[RPBE] Zn2SeO in Cmmm (remark: doubtful: it includes the strain energy of another functional's geometry): E_f = -0.89 eV per atom
[PBE] Al2GaSb3 in Imm2, (010) facet, 19.8-Å-thick slab: electron affinity (EA) = 4.09 eV
[r2SCAN] Cu2SrSb2 in P4/nmm: cell length a = 4.563 Å, c lattice constant = 10.79 Å [experiment: a = 4.516, c = 10.901 Å (CaBe2Ge2-type tetragonal, 300 K, powder XRD)]
[PBEsol] ZnCd3S2Se2 in Cm, (010) facet, 6.2-Å-thick slab: E_vac − E_VBM = 5.97 eV